DFT results

Si4CGe3 (No. 115), neutral vacant C site, 64-atom supercell by r²SCAN -> near-Fermi-level density of states (DOS, window half-width ≈ 0.4 eV) 0.128 states/eV per atom
wurtzite cadmium monoxide by HSE06 -> atomic volume 16 Å³/atom; vs experiment: CdO (Fm-3m): volume 12.95 Å³/atom (diffraction)
MoNi14Ge (No. 123), neutral vacant Ni site (site 2 of 5), 32-atom supercell by GGA-PBEsol -> near-Fermi-level density of states (DOS, window half-width ≈ 0.4 eV) 1.327 states/eV per atom, near-E_F spin polarization -30.15 %, net spin magnetic moment per cell 7.606 Bohr magnetons, maximum atom-resolved spin moment 0.586 Bohr magnetons
RhGeTe (No. 61), P substitutional on Te, 1 in every 8 substituted by HSE06 (remark: doubtful: it includes the strain energy of another functional's geometry) -> ΔE_sub 1.3 eV
CaHfIr(100) (No. 129), 11.2-Å-thick slab by r2SCAN+SOC -> WF 3.3 eV
Hf2PdSi2 (No. 71), Al substitutional on Si, 1 in every 16 substituted by r²SCAN -> ΔE_sub 0.9 eV
RhPd2In6(11-20) (No. 164), 6.7-Å-thick slab by MGGAC -> WF 4.4 eV
ScBi2AlO6(010) (No. 14), 5.6-Å-thick slab by HISS -> valence band maximum below the vacuum level 6.3 eV
CaMgPt2Al2 (No. 164) by GGA-PBEsol -> bulk modulus B 79 GPa
Si5GeC4 (Imm2) by PET-OMat-S (machine-learned potential) -> Hill shear modulus 128.6 GPa, Young's modulus E in the Hill approximation 305.6 GPa, maximum zone-centre vibrational frequency of the computational cell 807.7 cm-1, mixing enthalpy with respect to Imm2 Ge3C2 and Imm2 Si3C2 -56.71 meV/atom, VRH Poisson's ratio 0.189, empirical Vickers hardness estimate 19.41 GPa
thallium monochloride(001) (No. 225), 9.5-Å-thick slab by TASK -> calculated band-gap energy 4.8 eV; vs experiment: bulk TlCl (cubic, Pm-3m): band gap 3.2 eV
Ti2V2GeSi (No. 99) by optB86b-vdW -> near-Fermi-level density of states (DOS, window half-width ≈ 0.4 eV) 0.610 states/eV per atom
nickel orthogermanate (No. 227), Zn substitutional on Ge, 1 in every 4 substituted by GGA-PBEsol -> calculated E_gap (HOMO-LUMO) 0.000 eV
GeHfO3 (No. 160) by EV93 -> average high-frequency dielectric constant 4.517, directionally averaged long-wavelength refractive index 2.125, double refraction (n_e − n_o) -0.100
NbSe2Cl2 (No. 2) by GLLB-SC -> hole effective mass (harmonic mean over directions) 2.764 m_e
diarsenic triselenide (No. 12), two-dimensional structure, 1-layer slab by r2SCAN+rVV10 (remark: doubtful: it includes the strain energy of another functional's geometry) -> ΔE_f 0.0 eV/atom
In7P2As2Sb3 (No. 1), Sn substitutional on Sb (site 1 of 3), 1 in every 6 substituted by GGA-PBEsol -> a 4.332 Å, cell parameter along the b axis 9.885 Å, c-axis lattice parameter 10.82 Å, mean dopant-site bond length (CN = 4) 2.771 Å, relative change in mean atomic volume -0.080 %
BaSi2 (P4332), Ca substituting for Ba, 1 in 16 by GGA-PBEsol -> ΔE_sub 0.3 eV
Sn7Ge9 (No. 1), neutral Sn antisite on the Ge site (site 8 of 9), 32-atom supercell by LDA -> calculated E_gap (HOMO-LUMO) 0.000 eV
Sb2Se2Te (No. 160) by HSE06+D3(BJ) -> calculated maximum bandgap in the neighbourhood of the Fermi energy 0.564 eV, calculated E_gap (HOMO-LUMO) 0.564 eV
TaNi5 (Cmmm), Sc substituting for Ta, 1 in 6 by GGA-PBEsol -> ΔE_sub -0.1 eV
YScN2(110) (No. 141), 13.3-Å-thick slab by PET-OMAD-S+D3(BJ) (machine-learned potential) -> specific surface energy 2.9 J m⁻²
magnesium monosulfide (No. 59), neutral vacant S site (site 1 of 2), 72-atom supercell, S-rich conditions by HSE06 (remark: doubtful: it includes the strain energy of another functional's geometry) -> E_f 4.5 eV
In7P5As2 (No. 119), Ga substitutional on In (site 2 of 4), 1 in every 14 substituted by HSE06 (remark: doubtful: it includes the strain energy of another functional's geometry) -> ΔE_sub -0.2 eV
Rh4Cu2B3 (No. 38), neutral B antisite on the Rh site (site 3 of 4), 36-atom supercell by r²SCAN -> near-Fermi-level density of states (DOS, window half-width ≈ 0.4 eV) 0.303 states/eV per atom
Mg2TiRh4In (No. 123), Si substitutional on In, 1 in every 4 substituted by GGA-PBEsol -> ΔE_sub -1.1 eV
SnSi3As4S4 (P1) by r2SCAN+D3(BJ) -> hole effective mass (harmonic mean over directions) 1.827 m_e
SrCaSi(110) (No. 216), 10.4-Å-thick slab by HSE12s -> calculated band-gap energy 0.6 eV
ScCoZn (No. 157) by LDA -> near-Fermi-level density of states (DOS, window half-width ≈ 0.4 eV) 0.752 states/eV per atom
Mg2Ir5CuB2 (No. 127) by HSE06 (remark: doubtful) -> near-Fermi-level density of states (DOS, window half-width ≈ 0.4 eV) 0.270 states/eV per atom
Al6P5As (No. 21), Ge substitutional on Al (next to 4 P), 4.17% Ge doping by LDA (remark: doubtful) -> net spin magnetic moment per cell 0.000 Bohr magnetons, maximum atom-resolved spin moment 0.000 Bohr magnetons
SrGaNbO5 (C2/c) by HSE06 -> density ρ 5.015 g/cm³, average nearest-neighbour interatomic distance 1.950 Å, a 6.947 Å, cell parameter along the b axis 9.234 Å, c-axis lattice parameter 7.491 Å, lattice parameter β (conventional cell) 114.5 deg